DFT results

NiPdSi in No. 216
functional: PET-OMat-S (machine-learned potential)
wavenumber of the lowest-lying optical phonon at the Brillouin zone centre (negative if imaginary): 206.6 cm^-1

ScGa2AlN4 in Pm, +2% uniaxial strain along [010]
functional: PBE
CBM effective mass: 0.26 mₑ

Cd2S3Zn in No. 119, -1.5% (001) biaxial strain
functional: PBE
a-axis length: 3.991 Å
c lattice constant: 17.76 Å
crystal density: 4.535 g/cm^3
average nearest-neighbor distance: 2.459 Å
minimum first-shell distance around Cd: 2.539 Å
longest Cd bond length in the first coordination shell: 2.543 Å

ordered InGa0.5Al0.5O3 in No. 187, external pressure of 3 GPa
functional: PBE
wavenumber of the lowest-lying optical phonon at the Brillouin zone centre (negative if imaginary): 87.10 cm^-1

CaF2 in Fm-3m, -0.5% uniaxial strain along [001]
functional: GW (G0W0@PBE)
calculated min. direct gap: 10.70 eV
measured: unstrained CaF2 (fluorite, Fm-3m): smallest direct gap 11.7 eV (single crystal, Γ15-Γ1 interband transition, above exciton peak, reflection spectra)

ordered Y3Ta0.5Nb0.5O7 in No. 12, -0.75% (010) biaxial strain
functional: PBE
longest Y bond length in the first coordination shell: 2.636 Å
(010) out-of-plane strain: 0.641 %

Ca2O6TiV in No. 123
functional: r²SCAN
crystal density: 4.088 g/cm^3
average nearest-neighbor distance: 2.063 Å
a-axis length: 3.812 Å
c lattice constant: 7.683 Å
mean distance d_avg of the 12 nearest atoms from the Ca site: 2.703 Å

ordered W0.25Mo0.75S2 in No. 187, -0.5% (0001) biaxial strain
functional: PBE+D3(BJ)
hole effective mass (harmonic mean over directions): 0.747 mₑ
ΔE vs. the undeformed cell: 0.919 meV/atom
mean in-plane normal stress in the tension-positive convention: -1.472 GPa

4H-Ba0.5Sr0.5MnO3
functional: PBE+U
average volume per atom: 13 Å³/atom

AsBaFZn in No. 129
functional: PBE
bulk modulus B0: 49 GPa
measured: bulk modulus 56 GPa (powder, synchrotron XRD in a diamond anvil cell to 17.5 GPa)

BN in No. 42, uniaxial [001] strain of -3%
functional: rev-vdW-DF2
calculated band gap: 3.6 eV
measured: unstrained BN (hexagonal, P63/mmc): band gap 5.8 eV (298 K)

Al4C4Hf in No. 164
functional: PBE
density of states within about 0.4 eV of the Fermi energy: 0.110 states/eV per atom

HfMoN2 in Pmmn
functional: PBEsol
density of states within about 0.2 eV of the Fermi energy: 0.160 states/eV per atom

Au7Gd3Pt4 in No. 58
functional: PBE+U
max. atomic spin moment ms: 6.900 Bohr magnetons

Pb2HfTiO6 in P4mm
functional: WC
calculated min. direct gap: 2.720 eV

Si2N2O in Cmc21, +3.6% biaxial strain in the (010) plane
functional: HSE06@PBE
calculated band gap: 5.8 eV

Na2MgF4 in I4/mmm
functional: PBE+D3(BJ)
C13: 32.37 GPa
C33: 111.6 GPa
C44: 27.53 GPa
Poisson's ratio (Hill): 0.262
longitudinal sound velocity vl (polycrystalline): 6.112 km s⁻¹
vt (polycrystal): 3.473 km s⁻¹

Co6Pd in No. 164, ε_biax = +1.5% in the (0001) plane, all other strains zero
functional: MEAM (force field)
ΔE vs. the undeformed cell: 7.540 meV/atom
mean in-plane normal stress in the tension-positive convention: 6.595 GPa

Co5Pd in No. 187
functional: PBE
magnetic moment: 1.5 Bohr magnetons per atom

ordered HgSe0.25Te0.75 in No. 160
functional: AM05
formation energy per atom: -0.2 eV/atom

MoS4Zr in No. 187, uniaxial [11-20] strain of -0.75%
functional: GFN1-xTB (tight binding)
average volume per atom: 19 Å³/atom

Ba2CuFe2P4 in No. 72
functional: PBE
formation energy per atom: -0.7 eV/atom

O9Pb3Ti2Zr in No. 99, uniaxial [001] strain of -0.5%
functional: PW91
calculated min. direct gap: 1.859 eV

Cd3Ga2O6 in No. 160, uniaxial [11-20] strain of -1.5%
functional: PBEsol
ΔE vs. the undeformed cell: 0.342 meV/atom
uniaxial stress (tension positive): -0.528 GPa

ordered ZnSe0.5S0.5 in No. 156, uniaxial [11-20] strain of -1%
functional: r2SCAN+D3(BJ)-ATM
wavenumber of the lowest-lying optical phonon at the Brillouin zone centre (negative if imaginary): 46.02 cm^-1
average high-frequency dielectric constant: 5.841
static refractive index n(0) averaged over directions: 2.417

Ga2InN4Y in No. 10
functional: r²SCAN
calculated min. direct gap: 0.703 eV

Y2Re4SiGeC2 in Amm2
functional: SCAN
remark: doubtful: it includes the strain energy of another functional's geometry
formation energy per atom: -0.5 eV/atom

ordered In0.25Ga0.25Al0.5P in No. 6
functional: PET-OMat-S (machine-learned potential)
formation energy per atom: -0.5 eV/atom

InAlSb2 in R3m
functional: PBEsol
energy relative to the F-43m phase: 0.19 meV/atom

BiCl6LiTl2 in No. 123
functional: PBE
formation energy per atom: -1.3 eV/atom

O3PbZr in No. 38, +1.5% (100) biaxial strain
functional: PBEsol
ΔE vs. the undeformed cell: 4.521 meV/atom
mean in-plane normal stress in the tension-positive convention: 3.216 GPa

LaAgO2 in R-3m, +2% uniaxial strain along [0001]
functional: LDA
ΔE vs. the undeformed cell: 3.554 meV/atom
uniaxial stress (tension positive): 3.061 GPa